Calculated properties

formula & space group & method & result & measured \\
\hline
CoFeMoO$_{6}$ & P$\bar{4}$2$_{1}$m, #113 & r2SCAN+rVV10 & calculated E$_{g}$^dir 0.81 eV & - \\
La2CoAl2O7 & P-421m & r2SCAN+U & mean atomic volume 14 Å³ per atom & - \\
K3VO4 & I-42m & GW (G0W0@HSE06) & calculated E$_{gap}$ 6.7 eV & - \\
MoO$_{3}$ & P2$_{1}$/c, #14 & r2SCAN+rVV10 & net magnetic moment μ 0.0 μ_B/atom & - \\
ordered CsI$_{0.8}$Br$_{0.2}$ & P4/m, #83 & r2SCAN+rVV10 & formation enthalpy -1.8 eV atom⁻¹ & - \\
AcTh2O4N & R3m & DFT (r2SCAN) & calculated density 9.82 g/cm3; formation energy ΔE$_{cp}$ relative to the most competing phases 29 meV/atom; cohesive energy per atom 7.39 eV atom⁻¹ & - \\
MnCl$_{2}$ & P$\bar{3}$1m, #162 & DFT (r2SCAN) & formation enthalpy -1.6 eV atom⁻¹ & MnCl2 (R-3m): formation enthalpy -481.4 kJ/mol (298 K, quoted from the National Bureau of Standards tables) \\
NiCrO$_{2}$ & R$\bar{3}$m, #166 & r2SCAN+U & calculated density 5.44 g/cm3; formation energy ΔE$_{cp}$ relative to the most competing phases 226 meV/atom; density of states at the Fermi level 0.28 per eV per atom & - \\
calcite-type FeCO$_{3}$ & - & DFT (PBE) & largest atomic magnetic moment 3.37 μ_B; magnetization 0.00 T; FM stabilisation energy against the most favourable competing order -14 meV per magnetic atom & ordered moment 5 μB (calcite type, for Fe, neutron diffraction) \\
HgF$_{2}$ & Pmm2, #25 & DFT (r2SCAN) & calculated E$_{gap}$ 0.4 eV & - \\
LiAgF4 & C2/c & DFT (r2SCAN) & decomposition energy per F$_{2}$ released 2.00 eV per molecule; first-step weight loss due to F$_{2}$ release 10.0 % & - \\
KOsMoBr$_{6}$ & P3m1, #156 & DFT (r2SCAN) & largest atomic magnetic moment 1.99 μ_B; magnetization 0.00 T; FM stabilisation energy against the most favourable competing order -101 meV per magnetic atom & - \\
ThMnCuGe$_{2}$ & P4/nmm, #129 & DFT (r2SCAN) & largest atomic magnetic moment 3.61 μ_B; magnetization 0.00 T; unsigned degree of spin polarisation at E$_{F}$ 0.0 %; FM stabilisation energy against the most favourable competing order -27 meV per magnetic atom & - \\
Pd$_{2}$PtF$_{6}$ & P4$_{2}$/mnm, #136 & DFT (r2SCAN) & mean atomic volume 14 Å³ per atom & - \\
LiClO$_{3}$ & P1, #1 & hybrid DFT (HSE06) & calculated E$_{g}$^dir 5.26 eV & - \\
KAlH4 & C2/c & hybrid DFT (HSE06) & net magnetic moment μ 0.0 μ_B/atom & - \\